Computed values

BaPb2N2 (P-3m1, trigonal) by HSE06 hybrid DFT (remark: without LO-TO splitting) → ω_max(Γ) 480 cm-1
KScS2 (P-3m1, trigonal) by PET-OMAD-S+D3(BJ) (machine-learned potential) (remark: without LO-TO splitting) → ω_max(Γ) 351 cm-1
Ta2Co (I4/mcm, tetragonal), (110)-plane biaxial strain: +2%, cell clamped out of plane by HSE06 hybrid DFT (remark: without LO-TO splitting) → ω_max(Γ) 297 cm-1
SrPd2Al (Pmmn) by DFT (PBEsol) (remark: without LO-TO splitting) → ω_max(Γ) 328 cm-1
Ga (Cmcm, orthorhombic), pressurized to 3 GPa by DFT (PBEsol) (remark: without LO-TO splitting) → ω_max(Γ) 205 cm-1 [experiment: Ga (Cmce) at ambient pressure: highest zone-centre phonon 246 cm⁻¹ (Raman scattering)]
Co2Si (Fm-3m), -2% biaxial strain in the (001) plane by HSE06 hybrid DFT (remark: doubtful; without LO-TO splitting) → ω_max(Γ) 444 cm-1
CdHg3STe3 (Amm2, orthorhombic), (001) in-plane biaxial strain of +0.8% by PET-OMAD-S (machine-learned potential) (remark: without LO-TO splitting) → ω_max(Γ) 217 cm-1
SrMn2NAs (Cmcm) by SevenNet-l3i5 (machine-learned potential) (remark: without LO-TO splitting) → ω_max(Γ) 685 cm-1
LiCaRuGa3 (R3m), -1.5% biaxial strain in the (0001) plane by DFT (PBEsol) (remark: without LO-TO splitting) → ω_max(Γ) 340 cm-1
PbCd2ZnSe4 (Pm, monoclinic) by DFT (PBEsol) (remark: without LO-TO splitting) → ω_max(Γ) 214 cm-1
ScAgO (P4/nmm, tetragonal), with the lattice vectors of LuAgO by MACE-MPA-0 (machine-learned potential) (remark: without LO-TO splitting) → ω_max(Γ) 439 cm-1
Cs2RbAsF6 (Fm-3m, cubic) by HSE06 hybrid DFT (remark: without LO-TO splitting) → ω_max(Γ) 479 cm-1